We ran GLLB-SC on SiSe2 [#122] (on the lattice of SiS2) and found that its calculated smallest direct gap is 2.466 eV.

When ZnReS4 [P2/m] is calculated with GGA-PBEsol, the volume is 17 Å³/atom.

We ran revPBE on Ag [Fm-3m] and found that its volume is 19 Å³/atom. As measured, Ag (Fm-3m) has a volume of 17.05 Å³/atom (293 K, diffraction).

We ran revTPSS on HfZr2N3 [#71] and found that its density of states within about 0.2 eV of the Fermi level is 0.321 states/eV per atom.

We ran r²SCAN on hcp Fe [#194] and found that its volume is 10 Å³/atom. When Fe (Im-3m) is measured, the volume is 11.73 Å³/atom (diffraction).

We ran GGA-PBE on PbGeTi2O6 [#123] (on the lattice of PbGeHf2O6) and found that its hole mass (harmonic mean over directions) is 1.004 m_e.

We ran GGA-PBEsol on AgAu3O2 [#166] (+1.5% biaxial strain in the (0001) plane, other dimensions held) and found that its lowest optical phonon at the zone centre (negative if imaginary) is 54.68 cm⁻¹.

We ran GFN1-xTB (tight binding) on SnGe [C2/m] (+1.5% biaxial strain in the (001) plane) and found that its energy relative to the unstrained cell is 5.917 meV/atom and its mean in-plane stress, positive in tension is 3.053 GPa.

When NbMoN2 [#123] is calculated with MACE-MPA-0 (machine-learned potential), the elastic constant C11 is 341.5 GPa, the elastic constant C12 is 399.5 GPa, the elastic constant C13 is 160.5 GPa, the elastic constant C33 is 460.3 GPa and the elastic constant C44 is -30.28 GPa.

When AlSc4N5 [R-3m] is calculated with PET-OMat-S (machine-learned potential), the shear modulus (Hill average) is 139.3 GPa, the Young's modulus (Hill average) is 338.9 GPa, the elastic constant C11 is 397.3 GPa, the elastic constant C12 is 111.8 GPa, the elastic constant C13 is 85.89 GPa and the elastic constant C33 is 432.1 GPa.

We ran PET-MAD-S 1.6 (machine-learned potential) on B3P2Sb [#44] and found that its elastic Debye temperature is 734.8 K.

When ordered InSb0.25As0.75 [#156] (+1.6% biaxial strain in the (0001) plane) is calculated with GFN1-xTB (tight binding), the volume is 30 Å³/atom.

We ran GGA-PBEsol on MnFeCoSn [#216] (-1.5% uniaxial strain along [110]) and found that its volume is 13 Å³/atom.

We ran GGA-PBEsol on CsRbTeI6 [F-43m] (+4.5% uniaxial strain along [001], other dimensions held) and found that its energy relative to the unstrained cell is 4.113 meV/atom and its uniaxial stress, positive in tension is 0.656 GPa.

When SrFeO2 [#123] (+2.4% biaxial strain in the (001) plane) is calculated with PET-OMat-S (machine-learned potential), the energy relative to the unstrained cell is 15.19 meV/atom and the mean in-plane stress, positive in tension is 6.968 GPa.

We ran GGA-PBEsol on SnSi4CGe4 [#160] and found that its density of states within about 0.2 eV of the Fermi level is 0.127 states/eV per atom.